Experimentally, C30H10F6N2O4S2 (P21/c) at ambient pressure has a volume of 11.15 Å³/atom (296 K, diffraction).
Q: What does MACE-MPA-0+D3(BJ) (machine-learned potential) give for C30H10F6N2O4S2 [P2_1/c] (at a pressure of 2 GPa)?
A: The cell volume per atom is 10.2 Å³/atom.

Task: estimate the PBEsol+DMFT result for GdMn2Si2 [I4/mmm] (remark: 4f levels left out).
Answer: calculated electronic band gap 0.00 eV

Task: estimate the DFT (r2SCAN) result for TiAg3 [P4/nmm].
Answer: E_f -0.03 eV per atom

Q: What does DFT (PBEsol) give for CaMgZn2Se4 [P1]?
A: The hole eff. mass (directional harmonic avg.) is 0.387 m0 and the relative energy vs. Amm2 ordering is -10.79 meV atom⁻¹.

Q: What does PBEsol+D3 give for Rb2LiAuH6 [I4/mmm] (-1% uniaxial strain along [100]) (remark: doubtful)?
A: The electron effective mass m* is 0.88 m0.

Task: estimate the DFT (PBEsol) result for Sr2In6Si [P-3m1] (remark: without LO-TO splitting).
Answer: maximum zone-center phonon frequency (no LO-TO splitting) 246 1/cm

Task: estimate the WC result for AuInGeSe4 [I-4] (on the lattice of AgInGeSe4) (remark: doubtful: the gap is so narrow that the bands may be inverted).
Answer: hole eff. mass (directional harmonic avg.) 0.095 m0

Q: What does DFT-LDA give for Sn3Ge5Pb6 [Cm]?
A: The DOS within ~0.4 eV of EF is 0.183 states/eV per atom.

Task: estimate the DFT (r2SCAN) result for TaCrW2C3 [R3m].
Answer: calculated electronic band gap 0.00 eV

Task: estimate the RPA@r2SCAN result for Ta2TiSi2C5 [P3m1] (P3m1 configuration, 40% heteroatomic pairs).
Answer: energy measured from that of the P3m1 ordering with an unlike-pair fraction of 20% 43.15 meV atom⁻¹

Q: What does Stillinger-Weber (force field) give for Zn4Hg3Se3Te4 [R3m]?
A: The cell volume per atom is 27.7 Å³/atom.

Task: estimate the DFT (r2SCAN) result for Ca3FeRuO8 [R3m] (lattice fixed to that of Ba3FeRuO8).
Answer: DOS within ~0.4 eV of EF 0.210 states/eV per atom and highest spin magnetic moment among all atomic sites 3.332 μB